At the DD-r2SCANH level, open-framework Si (Si24) (Cmcm) (+1.6% uniaxial strain along [010]) shows a calculated smallest direct gap of 1.221 eV. Experimentally, unstrained Si (Cmcm) has a smallest direct gap of 1.39 eV (powder, optical absorption edge).
According to HSE06, CdMg₄S₂Se₃ (R3m) has a calculated smallest direct gap of 3.151 eV.
According to r2SCAN, MgHg₃S₃Se (R3m) (remark: doubtful: the gap is so narrow that the bands may be crossed or inverted) has a calculated smallest direct gap of 0.016 eV.
According to HSE06, CaSiSeO₆ (P312) has a calculated smallest direct gap of 5.705 eV, a shear modulus (Hill average) of 80.27 GPa, a Young's modulus (Hill average) of 202.4 GPa, an elastic constant C11 of 359.9 GPa, an elastic constant C12 of 124.1 GPa and an elastic constant C13 of 57.60 GPa.
At the HSE06 level, Mg₂In₂O₅ (R3m) (+3% uniaxial strain along [0001], other dimensions held) shows a calculated smallest direct gap of 3.054 eV.
At the sX-LDA level, bismuthinite (Bi₂S₃) (+1.5% biaxial strain in the (100) plane, other dimensions held) shows a calculated smallest direct gap of 1.728 eV. Experiment gives Bi2S3 (Pnma) a smallest direct gap of 1.7 eV (electrodeposited film).
At the HSE06 level, CuZn₂AlSe₄ (I4̄2m) shows a calculated smallest direct gap of 2.248 eV.
At the DD-RSH-CAM level, Cs2BiOF5 (I4mm) shows a calculated smallest direct gap of 7.408 eV.